Computed values

[HSE06@PBE] Bi4GeSnTe8 in C2/m, 2D slab, 2-layer: calculated bandgap = 0.88 eV
[r2SCAN] SnGeSb4Te8 in Cm, sheet, 1 layer: calculated bandgap = 0.39 eV
[HSE06] lead bromide in Cmce, 2D slab, 4-layer: calculated bandgap = 3.43 eV; vs experiment: bulk PbBr2 (Pnma): optical gap 3.93 eV (8 K, two-photon excitation spectroscopy)
[r2SCAN] CoFe2, (010)-cut slab, ~8 Å thick ({110} of the parent cubic lattice), outermost Fe replaced by Al: calculated bandgap = 0.00 eV
[HSE06] rock-salt GaN in Fm-3m, (001) surface, 10.7 Å film: calculated bandgap = 0.89 eV; vs experiment: bulk GaN (P63mc): band gap 3.39 eV (300 K)
[optB88-vdW] Si2TiZr in Pmn2_1: calculated bandgap = 0.00 eV
[vdW-DF-C09] cadmium tin phosphide in R3m: calculated bandgap = 0.00 eV; vs experiment: CdSnP2 (chalcopyrite, I-42d): band gap 1.17 eV (direct, lowest interband transition A)
[PBEsol] CuZnS4 in P21/c, (001) surface, 11.9 Å film: calculated bandgap = 0.00 eV
[HSE06@PBE] (0001)-oriented CaMg2Sb2 surface in P-3m1, 7.5 Å thick film: calculated bandgap = 2.21 eV
[rSCAN] (010)-oriented GeSiSn2 surface in Cm, 8.3 Å thick film: calculated bandgap = 0.00 eV
[PBEsol] ZnSiO3 in C2/m, (100) surface, 11.8 Å film: calculated bandgap = 1.51 eV
[PBEsol] (100)-oriented Al2AsBP2 surface in Imm2, 7.3 Å thick film: calculated bandgap = 0.88 eV
[HSE06@PBE] 1T-SnSe2 in P-3m1, sheet, 2 layers: calculated bandgap = 1.25 eV; vs experiment: bulk SnSe2 (1T layered hexagonal (trigonal), P-3m1): band gap 1.21 eV (77.6 K, scanning tunneling spectroscopy)
[r2SCAN] Fe4S5Te3 in R3: calculated bandgap = 0.19 eV
[rev-vdW-DF2] Cl6FeSc in R3, 2D slab, 2-layer: calculated bandgap = 0.61 eV
[HSE06@PBE] yttrium tantalate in P2_1: calculated bandgap = 5.02 eV; vs experiment: YTaO4 (phase not stated): optical gap 5.0 eV (luminescence excitation spectrum)
[HSEsol] (001)-oriented monoclinic zirconia surface in P2_1/c, 10.6 Å thick film (remark: doubtful: the cells may differ in a second way, such as a distortion that only some of them made, so their differences needn't come from the stated change): calculated bandgap = 5.42 eV; vs experiment: bulk ZrO2 (P21/c): band gap 5.5 eV
[PBE0@PBE] (100)-oriented AlAs2Ga surface in C2, 20.3 Å thick film: calculated bandgap = 2.26 eV
[PBE] (100)-oriented KLaO6Ti2 surface in I-42m, 8.3 Å thick film: calculated bandgap = 2.26 eV
[HSE06] (010)-oriented GeO4Sn surface in Cmmm, 13.3 Å thick film: calculated bandgap = 2.23 eV
[SCAN] (010)-oriented MoSi4W surface in Cmmm, 11.7 Å thick film: calculated bandgap = 0.00 eV
[HSE06@PBE] (001)-oriented lead iodide surface in P4_2/mnm, 7.1 Å thick film: calculated bandgap = 2.25 eV; vs experiment: bulk PbI2 (hexagonal, P-3m1): band gap 2.32 eV (298 K)
[LDA] silicon: calculated bandgap = 0.53 eV; vs experiment: band gap 1.17 eV (diamond)
[PBEsol] Al2Ga3P5 in R3m: calculated bandgap = 1.37 eV